Simulation summary

orthorhombic Ir₃B₂ [Fdd2], (010) surface, 9.0 Å film by BEEF-vdW => electronic DOS in a window of about ±0.2 eV centered on the Fermi energy 0.651 states/eV per atom
La2Ir2O7 [Fd-3m] by r2SCAN+D3(BJ) => electronic DOS in a window of about ±0.4 eV centered on the Fermi energy 0.397 states/eV per atom
tetragonal CsCu₄S₃ [P4/mmm], neutral V_Cs center, 32-atom cell by GGA-PBEsol => electronic DOS in a window of about ±0.4 eV centered on the Fermi energy 0.547 states/eV per atom
V2CoNiSi2 [R-3m] by PBEsol+DMFT => long-time d-shell moment in the paramagnet (maximum over sites) 0.901 Bohr magnetons, maximum short-time (τ = 0) d-shell moment 2.102 Bohr magnetons, mass enhancement m*/m 1.814
tetragonal Cs₃GeF₇ [P4/mbm], neutral Csᵢ center, 44-atom cell, from the pure elements by r2SCAN+D3(BJ) (remark: doubtful: it includes the strain energy of another functional's geometry) => formation enthalpy 2.16 eV
Rb2RhCo2S4 [Fmmm], (110) surface, 9.8 Å film by r2SCAN+rVV10 => total magnetic moment per atom 0.44 μ_B/atom
UAsTe [P4/nmm] by r²SCAN => atomic volume 26.1 Å³/atom; vs measured: volume 25.36 Å³/atom (diffraction)
tetragonal LiCaAs [P4/nmm], (001) surface, 13.7 Å film by LDA (remark: doubtful: it includes the strain energy of another functional's geometry) => surface energy 0.68 J/m²
monoclinic Al₂TaNbO₈ [Cm], N_O center (site 8 of 8), 4.17% N by GGA-PBEsol => theoretical E_LUMO − E_HOMO 0.665 eV
monoclinic Ca₂O₂Cl₃ [C2/m] by MACE-MPA-0 (machine-learned potential) (remark: doubtful: it relaxed to a cell whose proportions differ from the given one's by over 8%; without LO-TO splitting) => highest optical phonon frequency at Γ 1083 1/cm
Sr4STe2Se [Cmmm] by HSE => lattice parameter along the a axis 9.123 Å, length of lattice vector b 12.90 Å, c 4.560 Å, density 4.434 g/cm3, mean nearest-neighbor separation 3.203 Å, average distance from Se to its 6 nearest neighbors 3.263 Å
monoclinic LaYSiO₅ [Pc], In_Si center (site 1 of 2), 1 in 4 by MGGAC => net μ_spin per cell 1 Bohr magnetons, maximum spin magnetic moment on a single atom 0.540 Bohr magnetons
monoclinic Ga₆As₅Sb [Pm], In_Ga center (site 2 of 6), 1 in 24 by vdW-DF2 (remark: doubtful: it includes the strain energy of another functional's geometry) => substitutional energy 0.29 eV
Pb8STe7 [P-1], neutral Te-on-Pb antisite (site 4 of 4), 32-atom cell by HSE => theoretical largest energy gap near the Fermi level 0.762 eV, theoretical E_LUMO − E_HOMO 0.762 eV
tetragonal Hf₂NbPd₉ [P4/mmm] by r²SCAN => lattice parameter along the a axis 3.963 Å, c 11.95 Å
Y3CoAl3Si2 [P31m], neutral Co-on-Si antisite, 27-atom cell, from the pure elements by vdW-DF-cx (remark: doubtful: it includes the strain energy of another functional's geometry) => formation enthalpy 1.50 eV